First-principles data

Si8C7Ge (space group No. 156) by revPBE => electronic density of states near the Fermi level (within about 0.4 eV) 0.106 states/eV per atom
B19 MoPt by EAM (force field) => V/N 16.0 Å3/atom
fcc platinum by LDA => electronic density of states near the Fermi level (within about 0.2 eV) 1.732 states/eV per atom, average electron speed at the Fermi level 4.449 10⁵ m/s, Hill shear modulus 73.03 GPa, Hill Young's modulus EH 203.3 GPa, elastic stiffness coefficient c11 388.2 GPa, elastic stiffness coefficient c12 274.6 GPa [observed: shear modulus = 61 GPa (polycrystal, 291 K, pure, cast), Young's modulus = 172 GPa (293 K), C11 = 346.7 GPa (cubic, single crystal), C12 = 250.7 GPa (fcc, 298 K)]
BaZr3O6 (space group R32), at 15 GPa by GGA-PBEsol => ΔV/V -8.177 %
ordered Sn0.5Ge0.5Se0.5Te0.25S0.25 (space group No. 6) by HSE06@PBE => calculated VBM–CBM gap 0.76 eV
Ta5Nb (space group No. 10), +2.4% strain along [001], no Poisson relaxation by GGA-PBEsol => density of states at the Fermi level 1.292 states/eV per atom, strain energy 9.071 meV/atom, σ (uniaxial, tension positive) 6.635 GPa
MnAlO3 (space group P-1) by GGA-PBEsol => total magnetic moment per atom 0.00 μB/atom
Li4ZrS3O (space group No. 36), uniaxial [100] strain of +1.6% by PET-MAD-S 1.6 (machine-learned potential) => V/N 17.7 Å3/atom
B6P (space group R-3m) by GGA-PBEsol => calculated direct gap Eg,dir 2.420 eV
Ta3CN2 (space group No. 12), uniaxial [100] strain of +0.5% by GGA-PBEsol => electronic density of states near the Fermi level (within about 0.4 eV) 0.369 states/eV per atom, strain energy 0.251 meV/atom, σ (uniaxial, tension positive) 1.708 GPa
CoTiF6 (space group Fm-3m), on the lattice of CoZrF6 by HSE06 => total magnetic moment per atom 0.38 μB/atom
ordered Mg1.5Zn0.5SnO4 (space group No. 166), uniaxial [0001] strain of +1.6% by PET-OMat-S (machine-learned potential) => strain energy 2.032 meV/atom, σ (uniaxial, tension positive) 3.492 GPa
AuCo4Al5 (space group No. 8) by GGA-PBEsol => electronic density of states near the Fermi level (within about 0.2 eV) 0.798 states/eV per atom, near-EF spin polarization -23.73 %, largest on-site spin moment 0.568 μB
Ti4GeSi3 (space group R3) by GGA-PBE => formation energy from the elements -0.50 eV atom⁻¹
LaIr3Si2 (space group No. 191) by GGA-PBEsol => electronic density of states near the Fermi level (within about 0.2 eV) 0.315 states/eV per atom
ordered W0.5Mo0.5S0.5Te1.5 (space group No. 156), uniaxial [11-20] strain of +2% by LDA (remark: doubtful: the gap is so narrow that the bands may be inverted) => hole conductivity effective mass (directional harmonic mean) 0.968 mₑ
ordered Na0.8Li0.2F (space group No. 139), ε_biax = +1% in the (001) plane by GGA-PBE => strain energy 0.740 meV/atom, mean in-plane stress (negative in compression) 0.943 GPa
PtTe (space group No. 166), (0001) biaxial strain, ε∥ = +2%, ε⊥ = 0 by r²SCAN+rVV10 => electronic density of states near the Fermi level (within about 0.2 eV) 0.456 states/eV per atom, average electron speed at the Fermi level 8.325 10⁵ m/s
In3Cu5O4 (space group No. 8), pressure: 4.5 GPa by r²SCAN (remark: doubtful) => electronic density of states near the Fermi level (within about 0.4 eV) 0.169 states/eV per atom
Ba3HfTi2O9 (space group No. 25), uniaxial [010] strain of +1.6% by SevenNet-0 (machine-learned potential) => V/N 14.1 Å3/atom
Fe2AuGa (space group P4/mmm) by vdW-DF-cx => total magnetic moment per atom 1.21 μB/atom
4H-Ag (space group P63/mmc), started as P63/mmc by EAM (force field) => V/N 17.2 Å3/atom [observed: volume = 18.04 Å³/atom (diffraction)]
ordered ZrW0.5Mo0.5S4 (space group No. 6), ε_biax = +2% in the (001) plane by PBE+D3(BJ) => V/N 19.5 Å3/atom
L10 iron platinum (space group No. 123) by MEAM (force field) => frequency of the lowest Γ-point optical mode (negative values denote imaginary frequencies) 172.7 cm^-1